rhombohedral CsZn4P3 (space group R-3m) / WC / theoretical direct band gap: 0.363 eV
orthorhombic YSc2GaN4 (space group Pmm2), lattice fixed to that of YIn2GaN4 / DD-PBE0 / theoretical direct band gap: 3.788 eV
orthorhombic Rb2K3AuO2Te (space group Pmm2) / GGA-PBEsol / theoretical direct band gap: 1.450 eV
cubic YRhTe (space group F-43m), biaxial ε_∥ = -0.8%, (111) plane / HSE / theoretical direct band gap: 0.902 eV
monoclinic La3YO8 (space group Cm) / SOGGA11-X / theoretical direct band gap: 7.703 eV
tetragonal Ga3PAs2 (space group I-4m2) / LDA (VWN) / theoretical direct band gap: 0.652 eV
KLiZnTe2 (space group I-4m2) / HSE / theoretical direct band gap: 2.475 eV
monoclinic HfO2, shear strain of +1.12% between the [001] and [010] directions / BLYP / theoretical direct band gap: 4.266 eV [lab value: unstrained HfO2 (monoclinic, P21/c): smallest direct gap 5.61 eV (powder, 300 K, diffuse reflectance)]
monoclinic Na2Ti2O5 (space group C2/m) / HSE / theoretical direct band gap: 4.889 eV
tetragonal HgBe4S5 (space group I-4m2), -1% strain applied along the [110] axis / PBE0 / theoretical direct band gap: 3.824 eV
hexagonal ordered Si0.5Ge0.5 (space group P-6m2), at a pressure of 1.5 GPa / r²SCAN / theoretical direct band gap: 0.874 eV
tetragonal ScKTe2 (space group P-421m) / rSCAN / theoretical direct band gap: 0.980 eV
tetragonal Cs2CuAuBr6 (space group I4/mmm) / GGA-PBEsol / theoretical direct band gap: 0.531 eV
Rb2AuAgTe2 (space group C2/m) / WC / theoretical direct band gap: 1.551 eV
tetragonal InBN2 (space group P-4m2), at a pressure of 4.5 GPa / HSEsol / theoretical direct band gap: 2.016 eV
trigonal LiInTe2 (space group P-3m1), at a pressure of 6 GPa / HSE / theoretical direct band gap: 1.661 eV [lab value: LiInTe2 (chalcopyrite, I-42d) at ambient pressure: band gap 1.46 eV]
Mg6GeO8 (space group Fm-3m), -4.5% biaxial strain in the (001) plane / TASK / theoretical direct band gap: 6.801 eV
rhombohedral ordered In0.5Al0.5N (space group R3m), biaxial ε_∥ = -1.6%, (10-10) plane / HSE / theoretical direct band gap: 2.009 eV [lab value: In0.5Al0.5N (alloy, wurtzite, P63mc): optical gap 2.56 eV (film, sputtered on sapphire, degenerate n-type 10^20-10^21 cm-3, Burstein-Moss shifted)]
tetragonal AlGaSe5 (space group I-4) / DFT-LDA / theoretical direct band gap: 1.670 eV
2H-MoTe2 (space group P63/mmc), +3.6% shear strain between [11-20] and [0001] / HSE / theoretical direct band gap: 1.419 eV [lab value: MoTe2 (P63/mmc): smallest direct gap 1.06 eV (roughly, as the A exciton's energy, at an unstated temperature, by spectroscopic ellipsometry, on exfoliated multilayer flakes)]
orthorhombic ordered Ba0.25Ca0.75O (space group Cmmm) / HSE / theoretical direct band gap: 4.393 eV
orthorhombic LaBrI2 (space group Cmcm), biaxial ε_∥ = +1.5%, (010) plane / B3PW91 / theoretical direct band gap: 3.935 eV
K2HfH6 (space group P-62m) / r²SCAN / theoretical direct band gap: 4.547 eV
rhombohedral ScInS2 (space group R-3m), -1.5% biaxial (0001) strain at constant perpendicular cell length / MS2 / theoretical direct band gap: 1.538 eV